Simulation summary

Formula & Symmetry & System & Functional & Remark & Result & experiment \\
\hline
rubidium cadmium chloride & P6₃/mmc, No. 194 & (101̄0) plane strained biaxially by +1.5% & r2SCAN+D3(BJ)-ATM+SOC & - & average volume per atom 29.0 Å³ per atom & unstrained RbCdCl3 (Pnma): volume = 26.90 Å³/atom (diffraction) \\
Zn2SeTe & R-3m & - & PET-MAD-S 1.6 (machine-learned potential) & - & single-crystal elastic constant C44 34.82 GPa; ν_H 0.286; longitudinal wave velocity of the polycrystalline aggregate 4.131 km/s; polycrystalline shear wave velocity 2.263 km/s; Debye temperature from elastic constants 272.0 K & - \\
La₃ZnIn₂ & P4/mmm, No. 123 & (001) plane strained biaxially by +0.75% & PET-MAD-S 1.6 (machine-learned potential) & - & average volume per atom 28.9 Å³ per atom & - \\
Mo4IrPt3 & Amm2 & - & r2SCAN+SOC & - & E_f -0.35 eV per atom & - \\
LiNaMoO₄ & I4̄, No. 82 & - & GGA-PBEsol & - & theoretical lowest direct band-gap energy E_dir 4.671 eV & - \\
Rb₂InBiBr₆ & R3, No. 146 & - & PET-MAD-S 1.6 (machine-learned potential) & - & Voigt–Reuss–Hill shear modulus 5.66 GPa; polycrystalline Young's modulus (Hill) 14.97 GPa; single-crystal elastic constant C11 23.10 GPa; single-crystal elastic constant C12 13.18 GPa; single-crystal elastic constant C13 10.43 GPa; single-crystal elastic constant C33 15.84 GPa & - \\
CsPbBr3 & Cmcm & +1.2% biaxial strain in the (010) plane & AM05 & - & theoretical lowest direct band-gap energy E_dir 2.779 eV & - \\
Rh3CuAl4 & P4/mmm & - & LAK & - & theoretical band gap 0.00 eV & - \\
GaNbO4 & F-43m & - & GGA-PBEsol & - & E_f -2.34 eV per atom & - \\
ordered Sr₀.₅Ca₀.₅ZrN₂ & P4mm, No. 99 & - & r²SCAN & doubtful & average electron effective mass 0.37 mₑ & - \\
TiWC & I4₁md, No. 109 & - & r²SCAN & - & average volume per atom 12.5 Å³ per atom & - \\
ordered TiIn₀.₅Ga₀.₅ & P4/mmm, No. 123 & - & PET-OMat-S (machine-learned potential) & without LO-TO splitting & highest-frequency Γ mode without LO–TO splitting 250 1/cm & - \\
La₂BCl & R3̄m, No. 166 & - & LDA (VWN) & - & DOS near E_F (about ±0.2 eV) 0.990 states/eV per atom; mean magnitude of the group velocity on the Fermi surface 1.598 10⁵ m/s & - \\
ordered NaIn₀.₅Al₀.₅SeS & C2, No. 5 & - & GGA-PBEsol & - & average electron effective mass 0.26 mₑ & - \\
TaNb₂Si₃C₆ & P3m1, No. 156 & - & GGA-PBEsol & - & average volume per atom 12.1 Å³ per atom & - \\
Ga4SiGeS2 & I-4 & - & GGA-PBEsol & - & bulk elastic modulus 64 GPa & - \\
V₃Zn₄ & P6/mmm, No. 191 & - & PET-MAD-S 1.6 (machine-learned potential) & - & average volume per atom 14.0 Å³ per atom & - \\
Cd₄SnSb & P4/mmm, No. 123 & - & GGA-PBEsol & - & lowest optical phonon frequency at Γ (imaginary shown as negative) 22.19 1/cm & - \\
Sn3SSe5 & P3m1 & - & r2SCAN+D3(BJ) & - & average volume per atom 25.7 Å³ per atom & - \\
NaLiCuPS₄ & I4̄, No. 82 & (001) plane strained biaxially by +0.8% & r2SCAN+D3(BJ) & - & theoretical lowest direct band-gap energy E_dir 2.151 eV & - \\
wurtzite magnesium selenide & P6₃mc, No. 186 & +2% biaxial strain parallel to (0001), zero out-of-plane strain & r²SCAN & - & E(ε) − E(0) 7.315 meV atom⁻¹; average in-plane normal stress (+ tensile, − compressive) 2.139 GPa & - \\
ordered In₀.₂₅Ga₀.₇₅Sb₀.₅As₀.₅ & Pmm2, No. 25 & - & HSE & - & E_f -0.30 eV per atom & - \\
BaTa2O6 & C2/m & - & HSE & doubtful: it includes the strain energy of another functional's geometry & E_f -3.07 eV per atom & - \\
InGaAsBi & P3m1 & - & rMS-RPBEl & - & average volume per atom 30.8 Å³ per atom & - \\
Sr3Hf3Sb2P4 & P-1 & on the lattice of Ba3Hf3Sb2P4 & GGA-PBEsol & - & lowest optical phonon frequency at Γ (imaginary shown as negative) 62.71 1/cm & - \\
BaGeAs₂O₈ & C2/m, No. 12 & -3% biaxial strain parallel to (001), zero out-of-plane strain & evGW@r2SCAN & - & theoretical lowest direct band-gap energy E_dir 6.982 eV & - \\
base-centered orthorhombic (BCO) NiTi & - & (001) plane strained biaxially by -1% & HSEsol & - & lowest optical phonon frequency at Γ (imaginary shown as negative) 170.6 1/cm & - \\
ordered Na₂AgBr₁.₅Cl₁.₅ & Amm2, No. 38 & - & GGA-PBEsol & - & static relative permittivity 10.7 & - \\
K3Tl2InI6 & Cm & - & r²SCAN & - & harmonic mean of the directional hole effective masses 1.578 mₑ; maximum zone-centre phonon frequency ω_max of the modelled cell 110.8 1/cm; excess enthalpy over a mechanical mixture of R3m KTlI₂ and R3m KInI₂ -0.016 meV atom⁻¹ & - \\
Ti₆Cd₂Cu & Fmmm, No. 69 & +2.25% [010] uniaxial strain & r2SCAN-L & - & DOS near E_F (about ±0.2 eV) 0.852 states/eV per atom & - \\
IrPt2Pd & P4/mmm & on the lattice of CoPt2Pd & r2SCAN+SOC & doubtful & DOS near E_F (about ±0.2 eV) 1.491 states/eV per atom & - \\
YSc₂In₃Te₆ & C2/m, No. 12 & - & HSE & - & average volume per atom 32.0 Å³ per atom & - \\